As measured, unstrained Bi2Se2Te (rhombohedral tetradymite-type, R-3m) has a highest zone-centre phonon of 159 cm⁻¹ (300 K, polarised micro-Raman). We ran DFT-LDA on tetradymite-type Bi2Se2Te (under biaxial strain of +0.75% in the (0001) plane) (remark: without LO-TO splitting) and found that its top zone-centre optical mode is 165 1/cm. We ran HISS on In3 Rh2 in P-3m1 (-2.4% strain along [0001], no Poisson relaxation) (remark: without LO-TO splitting) and found that its top zone-centre optical mode is 225 1/cm. We ran HSE06 hybrid DFT on TiAl3-type TaPd3 (uniaxial strain ε = +1.2% along [100]) (remark: without LO-TO splitting) and found that its top zone-centre optical mode is 218 1/cm. We ran r2SCAN meta-GGA on RbPN2 in Fd-3m (remark: without LO-TO splitting) and found that its top zone-centre optical mode is 1280 1/cm.